Computed values

According to SevenNet-l3i5 (machine-learned potential), β-nickel monoaluminide has a bulk modulus K of 163 GPa. Measurements on NiAl (Pm-3m) find a bulk modulus of 158 GPa.
According to r²SCAN, WRuN [I-4m2] has a mean atomic volume of 11.8 Å3/atom.
According to LDA, In2GaAl2P5 [Imm2] (remark: doubtful) has a conduction-band effective mass of 0.37 m_e.
According to PET-OMAD-S+D3(BJ) (machine-learned potential), MgZrCSe [P3m1] (remark: without LO-TO splitting) has a top zone-centre optical mode of 729 1/cm.
According to PBEsol, MnFe2Pt2Ni7 [Pmm2] has a theoretical Eg of 0.00 eV.
According to PBEsol, VNbO4 [I-4m2] (spins antiparallel between neighbouring (110) planes) has a mean atomic volume of 11.7 Å3/atom.
According to PET-OMat-S (machine-learned potential), PdNi3Ge2Si2 [Pm] has a formation energy per atom of -0.38 eV/atom.
At the LDA level, α-hafnium nitride bromide (under 4 GPa) shows a theoretical Eg of 2.07 eV.
According to PBE, cristobalite-type boron orthophosphate has a formation energy per atom of -2.32 eV/atom.
According to PET-OMAD-S (machine-learned potential), Cu2PbSnTe4 [I-4] has a mean atomic volume of 32.0 Å3/atom.
According to PBE, ordered AlSb0.25As0.75 [P-43m] (remark: doubtful) has a static dielectric constant of 12.6.
At the LDA level, CoNiC2 [P4/mmm] shows a net magnetization of 0.20 μ_B/atom.
At the GLLB-SC level, ordered Ge0.4Si0.6 [Cm] shows a hole effective mass mh* harmonically averaged over directions of 0.175 m_e.
According to PBEsol, AlInO3 [P63/mmc] has a mean atomic volume of 10.9 Å3/atom.
According to LDA, Ge2ZrSnO6 [Fm-3m] has a formation energy per atom of -1.87 eV/atom.
At the PBE level, ZrTi7Si8 [Pmmm] (+2% uniaxial strain along [100], other dimensions held) shows an average DOS within approximately ±0.4 eV of the Fermi level of 0.591 states/eV per atom.
At the HSE06@PBE level, ideal beta-cristobalite GeO2 [Fd-3m] shows a theoretical Eg of 4.37 eV. Measurements on GeO2 (rutile, P42/mnm) find a band gap of 4.68 eV (10 K, optical absorption).
At the PBEsol level, Ag3Cu3Sn2 [Pm] (uniaxial strain ε = +0.8% along [001]) shows a length of lattice vector a of 7.534 Å, a cell parameter along the b axis of 4.475 Å, a unit cell dimension c of 7.717 Å, a volumetric mass density of 9.650 g/cm^3, an average distance from each atom to its closest neighbor of 2.740 Å and a shortest Sn nearest-neighbour distance of 2.754 Å.
According to PBE, fcc iridium [Fm-3m] has an elastic stiffness constant C44 of 268.3 GPa, a Poisson's ratio νH in the Hill approximation of 0.234, a vL (polycrystal) of 5.489 km s⁻¹, an aggregate shear-wave velocity VS of 3.234 km s⁻¹ and a Debye characteristic temperature from elastic data of 438.6 K. In experiments on it, the C44 is 256 GPa (single crystal, 300 K), the Poisson's ratio is 0.26 (fcc, 298 K, annealed), the longitudinal speed of sound is 5.38 km/s (298 K), the transverse speed of sound is 3.14 km/s (cubic, 0 K) and the Debye temperature is 420 K (low-temperature value).
At the PBEsol level, Sr2AsH [P4/mmm] (-3% biaxial strain parallel to (001)) (remark: doubtful) shows an average DOS within approximately ±0.2 eV of the Fermi level of 0.034 states/eV per atom.
At the PBE level, hafnium(IV) silicate [F-43m] (-1% biaxial strain parallel to (111)) (remark: without LO-TO splitting) shows a top zone-centre optical mode of 1069 1/cm. Experimentally, unstrained HfSiO4 (I41/amd) has a highest zone-centre phonon of 1022 cm⁻¹ (powder, Raman spectroscopy).
At the PBEsol level, Fe2CoNi [P4mm] (+1.5% uniaxial strain along [100], other dimensions held) shows a theoretical Eg of 0.00 eV.
At the MACE-MPA-0 (machine-learned potential) level, Cd3Ga2O6 [R3m] (uniaxial strain ε = -1.5% along [11-20]) shows a mean atomic volume of 13.8 Å3/atom.
According to PET-OMat-S (machine-learned potential), YZn [Pm-3m] (same cell size and shape as YCu) has a bulk modulus K of 81 GPa. In the lab, unstrained YZn (Pm-3m) shows a bulk modulus of 62 GPa.
At the PBE level, ordered Mg0.5Cd0.5Te [P-4m2] shows a mean atomic volume of 35.3 Å3/atom.
According to PBEsol, LiCoOS [R3m] (under 8 GPa) has a theoretical lowest direct bandgap of 0.901 eV.
According to HSE06, a 2D slab of ZrAsBr (biaxial strain ε∥ = +1%) has a theoretical Eg of 2.61 eV.
According to r²SCAN, ZrSi7C8 [Pm] has a volumetric mass density of 3.606 g/cm^3, an average distance from each atom to its closest neighbor of 1.895 Å, a length of lattice vector a of 5.456 Å, a cell parameter along the b axis of 3.138 Å, a unit cell dimension c of 10.33 Å and an angle β between the conventional lattice vectors a and c of 90.46 degrees.
According to PBEsol, cubic tin monophosphide has an average DOS within approximately ±0.2 eV of the Fermi level of 0.311 states/eV per atom and an avg. Fermi velocity vF of 14.27 10⁵ m/s.
At the PBEsol level, Fe2PtNi [Cmmm] shows a length of lattice vector a of 5.125 Å, a cell parameter along the b axis of 7.309 Å, a unit cell dimension c of 2.608 Å, a volumetric mass density of 12.43 g/cm^3, an average distance from each atom to its closest neighbor of 2.562 Å and a shortest Fe nearest-neighbour distance of 2.562 Å.
At the MACE-MPA-0 (machine-learned potential) level, ordered MgSe0.75S1.25 [P1] shows a Voigt–Reuss–Hill shear modulus of 16.49 GPa, a Hill-averaged Young's modulus of 44.24 GPa, a Poisson's ratio νH in the Hill approximation of 0.341, a vL (polycrystal) of 4.734 km s⁻¹, an aggregate shear-wave velocity VS of 2.325 km s⁻¹ and a Debye characteristic temperature from elastic data of 275.6 K.
At the HSE06 level, B2S2Te [I41md] (-1.2% uniaxial strain along [110]) shows a theoretical lowest direct bandgap of 2.658 eV.